First-principles data

## monoclinic LaCuS2 (space group P21/c)
r²SCAN results
volume: 20.8 Å³/atom
experiment: volume = 20.70 Å³/atom (diffraction)

## monoclinic SiSeS (space group P21/c)
B3LYP results
volume: 47.1 Å³/atom

## Zn3Mo2O9 (space group P21/m)
HSEsol results
magnetic moment: 0.00 μB/atom

## tetragonal Fe13Rh3 (space group P4/mmm)
r²SCAN results
largest atomic moment: 3.04 μB
magnetisation: 2.30 T
size of the spin polarisation at Fermi level: 49 %
lead of parallel spins over the best other order: 142 meV per magnetic atom

## hexagonal Ba3As2P (space group P-62m)
HSE06 results
calculated least direct gap: 1.14 eV

## Sr5Ir6O18 (space group Im-3), (110) surface
r²SCAN results
remark: perhaps lowered by a distortion
surface energy: 0.88 J/m2

## InSn2Br5 (space group I4/mcm), (001) surface
r2SCAN+rVV10 results
remark: may be polar
surface energy: 0.36 J/m2

## hcp Tm (space group P63/mmc)
r2SCAN+rVV10 results
volume: 30.2 Å³/atom
experiment: volume = 30.10 Å³/atom (diffraction)

## HfIrZn (space group Pnma), (102) surface
r²SCAN results
work function: 3.71 eV

## orthorhombic ZrRuCu (space group Cmcm)
anisotropic Eliashberg theory in r2SCAN results
superconducting temperature by anisotropic Eliashberg theory in r2SCAN: 1.5 K

## Li2Ca2Ta3O10 (space group I4/mmm)
r²SCAN results
shear modulus: 75 GPa
Young's modulus: 190 GPa

## tetragonal In2BiP (102) surface (space group I-42d)
r2SCAN+rVV10 results
surface energy: 0.58 J/m2

## tetragonal CrPd2Cu (space group P4/mmm)
r²SCAN results
mean ε2 of the transitions between bands from 800 to 2500 nm: 35.7
mean absorption of a small sphere in water from 700 to 1350 nm: 5.2 μm² per μm³
mean absorption of a small sphere in water from 400 to 700 nm: 18.7 μm² per μm³

## Zr5AlSn2 (space group I4/mcm), (211) surface
r²SCAN results
surface energy: 1.72 J/m2

## monoclinic Ge2WO5 (space group P21/c)
r²SCAN results
magnetic moment: 0.00 μB/atom

## monoclinic Na3HfTaSi3O12 (space group Cc)
HSE06 results
formation energy: -2.85 eV/atom